compound	space group	case	observed	theory	remark	result
tetragonal MgBaAsF(1 0 0) surface	P4/nmm	film thickness 13.1 Å	-	LDA	-	EA 2.65 eV
tetragonal PtCoNb₂	P4/mmm	neutral cobalt vacancy, relative to the pure elements, supercell of 32 atoms	-	TM	doubtful: it includes the strain energy of another functional's geometry	formation energy 2.50 eV
InAlTe2	R3m	-	-	PET-OMAD-S (machine-learned potential)	-	Voigt–Reuss–Hill shear modulus 21.87 GPa; Hill Young's modulus E_H 55.49 GPa; elastic stiffness c11 68.99 GPa; elastic stiffness c12 28.82 GPa; elastic stiffness c13 25.97 GPa; elastic stiffness c33 61.41 GPa
MnAl12	Im-3	Ru substituting for Mn, 1 in 4	-	r²SCAN	-	ΔE_sub -1.57 eV
monoclinic Sn₂AuPd₈	C2/m	-	-	r2SCAN+rVV10	-	formation energy per atom -0.37 eV/atom
CrPS3Te	-	Mn substituting for Cr in a sheet, 1 in 6	-	LDA	-	total spin magnetic moment of the cell 17 μ_B; maximum site-projected spin moment 2.873 μ_B
rhombohedral Ti₃La₄O₁₂	R3̄	tin on the lanthanum site (6-fold site), sublattice concentration 1/8	undoped Ti3La4O12 (R-3): band gap 3.95 eV (powder, diffuse reflectance onset)	r²SCAN	-	computed max. energy gap near E_F 1.864 eV; computed HOMO-LUMO gap 0.560 eV
monoclinic Se₂Te	C2	-	-	r2SCAN+rVV10	-	median optical transition energy E_med 2.643 eV
tetragonal BiMg₈(1 0 0) surface	I4/mmm	film thickness 9.7 Å	-	WC	-	computed E_gap 0.00 eV
rhombohedral Sn₄Pt₂Rh	R3̄m	-	-	r2SCAN+SOC	-	computed E_gap 0.00 eV
trigonal CuCo₄Ru₂	P3m1	silver on the ruthenium site (site 2 of 4), 8.33% Ag doping	-	GGA-PBEsol	-	length of lattice vector a 2.570 Å; cell parameter along the c axis 28.47 Å; mean dopant–neighbour distance over the 12 closest atoms 2.638 Å; relative change in volume per atom 0.355 %
tetragonal tungsten hemiboride	I4/mcm	niobium on the tungsten site, sublattice concentration 1/16	-	optB88-vdW	-	electronic density of states near the Fermi level (within about 0.4 eV) 0.539 states/eV per atom
KLiSO4	P63	neutral O vacancy (2-fold site), 42-atom cell, from the pure elements	-	SCAN+rVV10	doubtful: it includes the strain energy of another functional's geometry	formation energy 3.48 eV
monoclinic Au₂PtLa₈(1 1 0) surface	C2/m	film thickness 5.0 Å	-	r2SCAN+D3(BJ)	doubtful: it includes the strain energy of another functional's geometry	γ_surf 0.91 J/m²
Mg5AgSn4	P4/mmm	(110) surface, 9.4 Å film	-	WC	doubtful	electronic density of states near the Fermi level (within about 0.2 eV) 0.357 states/eV per atom
cubic Cu₄PtNb	F4̄3m	neutral platinum vacancy, relative to the pure elements, supercell of 24 atoms	-	rev-vdW-DF2	doubtful: it includes the strain energy of another functional's geometry	formation energy 3.47 eV